{"compound": "AgMgF3", "space_group": "Pnma", "method": "hybrid DFT (HSE06)", "computed electronic band gap [eV]": 4.3}
{"compound": "Ga3Ge2O14SbSr3", "space_group": "P321", "method": "r²SCAN+U ΔSCF, scaled to measurement", "estimated energy of the first Ce³⁺ 4f–5d absorption band [eV]": 3.59}
{"compound": "HfIn2S3", "space_group": "P21/m", "method": "DFT (r2SCAN)", "total magnetic moment per atom [μ_B/atom]": 0.0}
{"compound": "Ba24MnMo7O48", "space_group": "P1", "method": "DFT (r2SCAN)", "remark": "the magnetic order is undecided", "maximum local magnetic moment [μ_B]": 1.81, "magnetization [T]": 0.03, "energy by which FM order is favored over the best competing order [meV per magnetic atom]": 0.0}
{"compound": "Mo2Si", "space_group": "I4/mcm", "system": "(112) surface", "method": "DFT (r2SCAN)", "work function φ [eV]": 4.2}
{"compound": "CeCu2In", "space_group": "Fm-3m", "method": "DFT (r2SCAN)", "remark": "the magnetic order is undecided", "total magnetic moment per atom [μ_B/atom]": 0.2}
{"compound": "Ga6MgRu5", "space_group": "Immm", "system": "(112) surface", "method": "DFT (r2SCAN)", "work function φ [eV]": 4.2}
{"compound": "AsScTe", "space_group": "P4/nmm", "method": "DFT (r2SCAN)", "mass density [g/cm^3]": 6.12, "energy relative to the most stable decomposition products [meV/atom]": 73, "E_coh per atom [eV/atom]": 4.14, "electronic DOS g(EF) [per eV per atom]": 0.32}
{"compound": "B8NiRh18Zn10", "space_group": "P4/mbm", "method": "DFT (r2SCAN)", "average volume per atom [Å³ per atom]": 12, "lab value": "volume 12.07 Å³/atom (diffraction)"}
{"compound": "Al2Ca3O6", "space_group": "I4/mmm", "method": "a calculation of effective masses (r²SCAN on HSE06's structure, without spin-orbit coupling)", "DOS effective mass of electrons mde [mₑ]": 0.73, "hole DOS mass [mₑ]": 2.17, "⟨mh*⟩ [mₑ]": 1.07, "minimum energy separation to the next conduction band for states near the CBM [eV]": 0.99, "m*e along the lightest axis [mₑ]": 0.59, "electron effective mass in the heaviest direction [mₑ]": 1.25}
{"compound": "SrAg2In2", "space_group": "Pnma", "method": "DFT (r2SCAN)", "average volume per atom [Å³ per atom]": 25}
{"compound": "Ge7S48Si16Zr", "space_group": "C2", "method": "r²SCANh", "formation enthalpy [eV/atom]": -0.6}